Computed values

γ-Si3N4; GFN1-xTB (tight binding); volume: 9 Å³ per atom [measured: Si3N4 (P63/m): volume 10.40 Å³/atom (295 K, diffraction)]
stannite Cu2CdSnS4 (#121), uniaxial strain ε = -1% along [100]; HSE06; volume: 21 Å³ per atom
tetragonal K2ZrCl4Br2 (#87); SevenNet-0 (machine-learned potential); volume: 33 Å³ per atom
Y2TeS (R-3m); PET-MAD-S 1.6 (machine-learned potential); volume: 25 Å³ per atom
orthorhombic SiO2 (#19), biaxially strained by +0.5% in the (001) plane; Tersoff (force field); volume: 15 Å³ per atom [measured: unstrained SiO2 (P212121): volume 15.57 Å³/atom (diffraction)]
YFeZn5 (P4/mmm); PBEsol (remark: not the ground state); volume: 17 Å³ per atom
orthorhombic TiNb2Mo3 (#65); PBEsol; volume: 16 Å³ per atom
PdAgSn4 (P4/mmm); r²SCAN; volume: 24 Å³ per atom